Calculated properties

AM05 gives MoNb₃N₄ [P6̄m2] a density of states within about 0.2 eV of the Fermi energy of 0.272 states/eV per atom.
GGA-PBEsol predicts that magnesium aluminate spinel [Fd3̄m] has a mean atomic volume of 10 A^3/atom. Measurements on MgAl2O4 (Fd-3m) find a volume of 9.45 Å³/atom (diffraction).
HSE06 hybrid DFT predicts that ZnO (zinc oxide) [F4̄3m] has a theoretical smallest valence-to-conduction band gap at the same k-point of 2.388 eV. As measured, it has a band gap of 3.27 eV (zinc blende).
r2SCAN+SOC gives Ru₂La [P6/mmm] a density of states within about 0.2 eV of the Fermi energy of 0.990 states/eV per atom and an average v_F of 3.421 10⁵ m/s.
r2SCAN meta-GGA gives α-tantalum hemicarbide [P3̄m1] (+3% uniaxial strain along [0001], other dimensions held) a ρ(300 K) of 17 μΩ cm. When unstrained Ta2C (P-3m1) is measured, the resistivity is 49 μΩ cm (293 K).
DFT-LDA gives B₂AlP₂Sb [P3m1] a Debye temperature from elastic constants of 576.9 K.
GGA-PBEsol predicts that antiperovskite Na₃OI has a polycrystalline Poisson's ratio ν (Hill average) of 0.219, an aggregate compressional wave velocity V_P of 4.226 km s⁻¹, a transverse wave speed c_T in a polycrystalline solid of 2.536 km s⁻¹ and a Debye temperature from elastic constants of 305.7 K.
GGA-PBEsol gives Al₂RuCo [P4/mmm] (1 + 1 superlattice) a theoretical bandgap energy of 0.0 eV.
GGA-PBEsol gives wurtzite zinc sulfide (at 16 GPa) a polycrystalline shear modulus in the Voigt-Reuss-Hill approximation of 27.34 GPa, an E_VRH of 77.16 GPa, an elastic stiffness constant C11 of 180.3 GPa, an elastic stiffness constant C12 of 130.2 GPa and an elastic stiffness constant C13 of 115.1 GPa. When ZnS (P63mc) at ambient pressure is measured, the shear modulus is 33.3 GPa (single crystal), the Young's modulus is 87.3 GPa (single crystal), the C11 is 131.2 GPa, the C12 is 60 GPa (single crystal, ultrasonic) and the C13 is 45 GPa (single crystal, ultrasonic).
r2SCAN meta-GGA predicts that MoWTaC₂ [R3m] has a density of states within about 0.2 eV of the Fermi energy of 0.481 states/eV per atom, an intraband plasma frequency ω_p (isotropic average) of 4.677 eV, an intraband plasma energy for polarisation parallel to the basal plane of 4.854 eV, a free-carrier plasma energy in the c direction of 4.301 eV, a ⟨ρλ⟩ (orientational average) of 11.02 10⁻¹⁶ Ω m² and a ρλ figure of merit for basal-plane transport of 10.31 10⁻¹⁶ Ω m².
WC gives Al₅Mo [P6₃22] a heat of formation of -0.2 eV/atom.
GGA-PBEsol predicts that ScInAlN3 [P3m1] (+1% uniaxial strain along [0001]) has an average transverse strain of -0.178 %.